Crystal, Space group, Method, Average volume per atom [Å^3/atom], experiment
LuTaO4 (lutetium tantalate), P-4m2, PBE, 11.5, LuTaO4 (P2/c): volume 11.92 Å³/atom (diffraction)